With HSE06 hybrid DFT, we obtain for LaYS3 (space group #62) a calculated electronic band gap of 3.3 eV. Experiment gives LaYS3 (P21/m) a band gap of 2.0 eV (at an unstated temperature). With HSE06 hybrid DFT, we obtain for K2Zn3S4 (space group P-4m2) a calculated electronic band gap of 2.9 eV. When K2Zn3S4 (P2/c) is measured, the band gap is 3.7 eV (powder, diffuse reflectance). Calculations on ThHfSb (space group I4/mmm) with r²SCAN+rVV10 yield a calculated electronic band gap of 0.0 eV. Calculations on GaAlO3 (space group Pna21) with HSE06 hybrid DFT yield a calculated electronic band gap of 5.5 eV. As measured, GaAlO3 (alloy, R-3c) has a band gap of 6.45 eV (film, XPS energy-loss onset). With HSE06 hybrid DFT, we obtain for LiCuBr2 (space group #141) a calculated electronic band gap of 2.9 eV. Calculations on K2PtBr6 (space group #128) with HSE06 hybrid DFT yield a calculated electronic band gap of 2.3 eV. Calculations on Pt2AuBi6 (space group #8) with r²SCAN+rVV10 yield a calculated electronic band gap of 0.0 eV. Calculations on InOCl (space group #129) with r²SCAN+rVV10 yield a calculated electronic band gap of 0.7 eV. With r²SCAN+rVV10, we obtain for PbBiReO7 (space group #148) a calculated electronic band gap of 2.6 eV. With HSE06 hybrid DFT, we obtain for ilmenite-type MgGeO3 (space group R-3) a calculated electronic band gap of 5.9 eV. Experiment gives MgGeO3 (Pbca) an optical gap of 5.68 eV (polycrystal, 295 K, diffuse reflectance). With HSE06 hybrid DFT, we obtain for LaBiO2Se (space group #107) a calculated electronic band gap of 2.3 eV. Calculations on SrBNCl2 (space group #160) with r²SCAN+rVV10 yield a calculated electronic band gap of 4.4 eV. Calculations on Li4Sc5Po6Te4 (space group #164) with r²SCAN+rVV10 yield a calculated electronic band gap of 0.0 eV. With HSE06 hybrid DFT, we obtain for KAs4O6I (space group #191) a calculated electronic band gap of 3.6 eV. With r2SCAN meta-GGA, we obtain for Na2PbHg3Cl12 (space group #12) a calculated electronic band gap of 1.8 eV. Calculations on BaSbO2I (space group #63) with HSE06 hybrid DFT yield a calculated electronic band gap of 3.6 eV.